[r²SCAN] Hf2SnSiO8 (I-4m2), ε_[110] = +2.4%, uniaxial: volume = 12.0 Å³ per atom
[WC] Ni3Ag3Sn2 (Pm), (001) plane strained biaxially by +3.6%: volume = 16.1 Å³ per atom
[LDA] half-Heusler niobium iron antimonide: volume = 16.8 Å³ per atom
[PBE] MgCdZn2O4 (Amm2), +1.5% uniaxial strain along [010]: volume = 14.1 Å³ per atom
[PBE+D3(BJ)] InAlN2 (P-4m2): volume = 12.9 Å³ per atom
[r²SCAN] rock-salt germanium selenide (Fm-3m): volume = 22.2 Å³ per atom [measured: GeSe (Pnma): volume = 22.91 Å³/atom (diffraction)]
[PET-OMAD-S (machine-learned potential)] cobalt antimony sulfide (P2_13), ε_[001] = -0.5%, uniaxial: volume = 15.9 Å³ per atom [measured: unstrained CoSbS (Pmn21): volume = 17.15 Å³/atom (diffraction)]
[r2SCAN+rVV10] In2SeS (R3m): volume = 27.9 Å³ per atom
[MACE-MPA-0 (machine-learned potential)] Pb2TiMnO6 (P4/mmm), -2% biaxial strain in the (001) plane: volume = 12.1 Å³ per atom
[PBE] Ti3SiO8 (P2/m): volume = 10.0 Å³ per atom
[PBE+D4] rock-salt sodium fluoride: volume = 12.8 Å³ per atom [measured: volume = 12.44 Å³/atom (303 K, diffraction)]
[PBE+D3(BJ)] In3GaSe2S2 (R3m): volume = 26.4 Å³ per atom
[LDA] Sc2Cd3Sb4 (P-43m), at 1 GPa: volume = 29.7 Å³ per atom
[PBE] rock-salt HfC (Fm-3m): volume = 12.5 Å³ per atom
[PBE] Ta2Mo2CN3 (P4/mmm), at 8 GPa: volume = 10.4 Å³ per atom
[PBEsol] AgZn3SbO6 (R-3c): volume = 12.3 Å³ per atom
[PET-MAD-S 1.6 (machine-learned potential)] Ag5CdSn2 (Pmm2), +2% uniaxial strain along [100]: volume = 19.5 Å³ per atom
[PBEsol] SrSnN2 (P4/nmm), at 20 GPa: volume = 14.3 Å³ per atom
[PBE] copper: volume = 12.2 Å³ per atom [measured: volume = 11.60 Å³/atom (diffraction)]
[PBE] HfTiNi2Si4 (Pm), ε_[100] = +2%, uniaxial: volume = 14.5 Å³ per atom
[LDA] InAlAsSb (R3m): volume = 27.9 Å³ per atom
[PBE+D3(BJ)] Mo4SSe7 (P3m1): volume = 19.4 Å³ per atom
[PBE+D3(BJ)] 2H-tungsten diselenide: volume = 19.9 Å³ per atom [measured: volume = 20.26 Å³/atom (diffraction)]
[PBE] Sr3MgPtO6 (R-3c), ε_[1-100] = -0.8%, uniaxial: volume = 13.9 Å³ per atom [measured: unstrained Sr3MgPtO6 (R-3c): volume = 13.56 Å³/atom (293 K, diffraction)]